DFT results

crystal; space group; system; theory; result; experiment
quartz-type GaAsO4; -; -; SevenNet-0+D3(BJ) (machine-learned potential); volume 14 Å³ per atom; volume 13.63 Å³/atom (293 K, diffraction)
HfZr2SiO8; C2/m, #12; -3% [100] uniaxial strain, lateral dimensions fixed; AM05; computed smallest direct gap 2.781 eV; -
ZrCrN2; P4/mmm, #123; -; PBE; volume 11 Å³ per atom; -
MoSSe; P-3m1; +4.5% uniaxial strain along [0001]; r2SCAN; computed band gap 0.9 eV; MoSSe (P3m1): optical gap 1.78 eV (film, 1 layer, 0 K, photoluminescence of the neutral exciton)